First-principles data

Ge3Ti3V2 [P6_3/mcm] | r2SCAN meta-GGA | maximum on-site magnetic moment: 1.10 μB | magnetic polarization J: 0.00 T | modulus of the electron spin polarization P(EF): 0.00 % | FM stabilisation energy against the most favourable competing order: -51 meV per magnetic atom
OSc6Sn2 [P-3m1] | r2SCAN meta-GGA (remark: the magnetic order is undecided) | maximum on-site magnetic moment: 0.36 μB | magnetic polarization J: 0.32 T | modulus of the electron spin polarization P(EF): 1 % | FM stabilisation energy against the most favourable competing order: 4 meV per magnetic atom
Fe6Ga6Sc [Immm] | r2SCAN meta-GGA | maximum on-site magnetic moment: 2.43 μB | magnetic polarization J: 0.839 T | modulus of the electron spin polarization P(EF): 53 % | FM stabilisation energy against the most favourable competing order: 7 meV per magnetic atom
La4CoSn [C2/m] | r2SCAN meta-GGA (remark: the magnetic order is undecided) | maximum on-site magnetic moment: 0.06 μB | magnetic polarization J: 0.02 T | modulus of the electron spin polarization P(EF): 4 %
Sc5Co2In4 [Pbam] | r2SCAN meta-GGA | maximum on-site magnetic moment: 1.03 μB | magnetic polarization J: 0.00 T | modulus of the electron spin polarization P(EF): 0.00 % | FM stabilisation energy against the most favourable competing order: -10 meV per magnetic atom
B2 CoHf | r2SCAN meta-GGA | maximum on-site magnetic moment: 1.44 μB | magnetic polarization J: 0.35 T | modulus of the electron spin polarization P(EF): 63 % | FM stabilisation energy against the most favourable competing order: 34 meV per magnetic atom
Hf3Co2Zn3 [Cmcm] | r2SCAN meta-GGA | maximum on-site magnetic moment: 0.97 μB | magnetic polarization J: 0.00 T | modulus of the electron spin polarization P(EF): 0.00 % | FM stabilisation energy against the most favourable competing order: -22 meV per magnetic atom
CGaNb3 [Pm-3m] | r2SCAN meta-GGA | maximum on-site magnetic moment: 0.19 μB | magnetic polarization J: 0.20 T | modulus of the electron spin polarization P(EF): 11 % | FM stabilisation energy against the most favourable competing order: 12 meV per magnetic atom
Pa2VS6 [P21/c] | r2SCAN+rVV10 | maximum on-site magnetic moment: 1.86 μB | magnetic polarization J: 0.19 T | FM stabilisation energy against the most favourable competing order: 8 meV per magnetic atom
Fe5Ir3 [P4/mmm] | r2SCAN meta-GGA | maximum on-site magnetic moment: 3.33 μB | magnetic polarization J: 0.00 T | modulus of the electron spin polarization P(EF): 0.00 % | FM stabilisation energy against the most favourable competing order: -6 meV per magnetic atom
PdTi4 [I4/mmm] | r2SCAN meta-GGA | maximum on-site magnetic moment: 0.81 μB | magnetic polarization J: 0.00 T | modulus of the electron spin polarization P(EF): 0.00 % | FM stabilisation energy against the most favourable competing order: -30 meV per magnetic atom
Fe2Ni3 [C2/m] | r2SCAN meta-GGA | maximum on-site magnetic moment: 3.03 μB | magnetic polarization J: 1.67 T | modulus of the electron spin polarization P(EF): 59 % | FM stabilisation energy against the most favourable competing order: 88 meV per magnetic atom [observed: Fe0.4Ni0.6 (alloy, Fm-3m): saturation moment per atom = 1.5 μB (magnetisation)]
GaMn6N2Ni [Fm-3m] | r2SCAN meta-GGA | maximum on-site magnetic moment: 3.08 μB | magnetic polarization J: 2.04 T | modulus of the electron spin polarization P(EF): 28 % | FM stabilisation energy against the most favourable competing order: 27 meV per magnetic atom